Computed values

Task: estimate the PBE0 result for akimotoite (MgSiO3) [R-3].
Answer: E$_f$ -2.8 eV per atom
Experimentally, it has a formation enthalpy of -1486.6 kJ/mol (ilmenite, 298.15 K).

Q: What does PBEsol give for Li2B4O7 [I41cd]?
A: The C$_{33}$ is 37.9 GPa, the C$_{44}$ is 52.2 GPa and the C$_{66}$ is 54.9 GPa.
In the lab, it shows a C33 of 53.9 GPa (single crystal), a C44 of 57.8 GPa (single crystal, 298 K) and a C66 of 46.7 GPa (tetragonal (4mm), single crystal).

Q: What does RPBE give for gamma'-Bi$_2$MoO$_6$ (remark: it relaxed far from the starting structure)?
A: The E$_f$ is -1.5 eV per atom.

Task: estimate the PBEsol result for K$_2$EuGeSe$_5$ [P2$_1$/c].
Answer: lattice constant a 11.733 Å, cell length b 9.854 Å, unit-cell parameter c 8.711 Å and beta 89.85 deg

Q: What does PBE give for Cs2Cd3Te4 [Ibam]?
A: The mean atomic volume is 41 Å³/atom.
When it is measured, the volume is 37.08 Å³/atom (diffraction).

Q: What does RPBE give for L12 trinickel silicide?
A: The magnetization M is 0.0 μ_B/atom.

Q: What does revPBE give for rock-salt strontium monoxide?
A: The E$_f$ is -2.6 eV per atom.
When SrO (Fm-3m) is measured, the formation enthalpy is -589.1 kJ/mol (298 K).

Task: estimate the HSE06 result for β-AgI [P63mc].
Answer: calculated smallest direct gap 2.54 eV
Experimentally, it has a band gap of 2.8 eV.

Q: What does HSEsol give for YbTe [Fm-3m]?
A: The zone-center transverse-optic mode frequency ω$_{TO}$ is 110 cm-1.
Experiment gives it a zone-centre TO phonon of 98 cm⁻¹ (IR).

Q: What does r2SCAN0 give for hcp holmium?
A: The lattice constant a is 3.591 Å and the unit-cell parameter c is 5.806 Å.
Measurements on it find a = 3.58, c = 5.627 Å (hcp, 298 K).

Task: estimate the rev-vdW-DF2 result for cubic Laves phase GdAl$_2$.
Answer: Gd spin moment 7.14 μB

Task: estimate the HISS result for CsPbI$_2$Br [Pnma] (geometry: r2SCAN-rVV10).
Answer: calculated smallest direct gap 2.55 eV

Q: What does AM05 give for CuSO4·5H2O [P-1]?
A: The Cu spin moment is 0.67 μB.

Task: estimate the r2SCAN+rVV10 result for CrCl2 [Pnnm].
Answer: lattice constant a 5.889 Å, cell length b 6.554 Å and unit-cell parameter c 3.438 Å
Measurements on it find a = 5.957, b = 6.621, c = 3.48 Å (diffraction, on the paper's own axes).

Q: What does r2SCANh give for Fe2GeO4 [Fd-3m]?
A: The mean atomic volume is 11 Å³/atom.
Experimentally, it has a volume of 10.63 Å³/atom (diffraction).

Task: estimate the PBEsol result for 2-manganese tetraphosphide.
Answer: mean atomic volume 14 Å³/atom
When it is measured, the volume is 14.61 Å³/atom (diffraction).